MgZnGa6 [P4/mmm]; GGA-PBEsol; elastic stiffness c33: 78.04 GPa; elastic stiffness c44: 1.25 GPa; Poisson's ratio νH in the Hill approximation: 0.454
TaWNb2S8 [P3m1]; rVV10; elastic stiffness c33: 58.30 GPa; elastic stiffness c44: 6.55 GPa; Poisson's ratio νH in the Hill approximation: 0.301
LuAlB2O6 [R-3]; GGA-PBEsol; elastic stiffness c33: 229.6 GPa; elastic stiffness c44: 81.70 GPa; Poisson's ratio νH in the Hill approximation: 0.285; longitudinal wave velocity of the polycrystalline aggregate: 7.403 km/s; S-wave velocity of the polycrystalline material: 4.061 km/s; Debye temperature from elastic constants: 636.8 K
WC-type vanadium nitride; GGA-PBEsol; elastic stiffness c33: 952.3 GPa; elastic stiffness c44: 297.0 GPa; maximum phonon frequency at Γ (simulation cell): 636.5 cm-1; Poisson's ratio νH in the Hill approximation: 0.193; longitudinal wave velocity of the polycrystalline aggregate: 10.68 km/s; S-wave velocity of the polycrystalline material: 6.584 km/s [expt.: VN (Fm-3m): Poisson's ratio = 0.256 (film, VRH average of measured elastic constants)]